DFT results

Cs8BiTe (space group P4mm) | rev-vdW-DF2 | V/N: 72.2 Å³ per atom
Sr2LaN2 (space group R-3m) | r²SCAN+rVV10 | V/N: 24.8 Å³ per atom
Ir-Al compound Ir7Al (space group P4/mmm) | DFT-r2SCAN | V/N: 14.1 Å³ per atom
tin diiodide (space group R-3m) | rev-vdW-DF2 | V/N: 40.9 Å³ per atom
Li2(OH)I (space group Pnma) | DFT-r2SCAN | V/N: 19.1 Å³ per atom; vs experiment: volume 19.12 Å³/atom (diffraction)
CaNi3Zn2 (space group P6/mmm) | DFT-r2SCAN | V/N: 14.5 Å³ per atom
cubic rubidium cadmium trifluoride | DFT-r2SCAN | V/N: 17.2 Å³ per atom
sodium aluminum bromide (Na3AlBr6) (space group R3) | r²SCAN+rVV10 | V/N: 26.9 Å³ per atom
sodium magnesium fluoride (Na2MgF4) (space group I4/mmm) | DFT-r2SCAN | V/N: 12.4 Å³ per atom
zirconium tantalum telluride (ZrTaTe4) (space group Cm) | r²SCAN+rVV10 | V/N: 29.3 Å³ per atom
Te2I (space group P4/nmm) | r²SCAN+rVV10 | V/N: 37.3 Å³ per atom; vs experiment: Te2I (Pnma): volume 35.98 Å³/atom (diffraction)
CaZnF4 (space group I41/a) | DFT-PBEsol | V/N: 12.6 Å³ per atom; vs experiment: volume 13.00 Å³/atom (diffraction)
Ra5Cl2F8 (space group R3m) | DFT-r2SCAN | V/N: 22.3 Å³ per atom
barium aluminum tin fluoride (Ba3AlSnF5) (space group R-3m) | DFT-r2SCAN | V/N: 22.2 Å³ per atom
KSbO2 (space group C2/c) | DFT-r2SCAN | V/N: 18.8 Å³ per atom
Ti2BCl2 (space group R-3m) | rev-vdW-DF2 | V/N: 16.1 Å³ per atom
BaCuTeF (space group P4/nmm) | DFT-r2SCAN | V/N: 23.0 Å³ per atom
Zn3S2F2 (space group I-4m2) | r²SCAN+rVV10 | V/N: 16.6 Å³ per atom
ordered CsPt2Cd0.75Zn0.25 (space group P2/m) | DFT-PBE | V/N: 30.7 Å³ per atom
defect chalcopyrite cadmium aluminum sulfide | DFT-r2SCAN | V/N: 22.7 Å³ per atom; vs experiment: volume 22.82 Å³/atom (diffraction)
ordered Ga1.5Al0.5O3 (space group R3) | DFT-r2SCAN | V/N: 9.4 Å³ per atom
In2Re3Se6 (space group C2/c) | DFT-r2SCAN | V/N: 24.2 Å³ per atom
manganese indium carbide (Mn3InC) (space group Pm-3m) | DFT-r2SCAN | V/N: 13.6 Å³ per atom
Th-Pd compound ThPd2 (space group I4/mmm) | DFT-r2SCAN | V/N: 20.9 Å³ per atom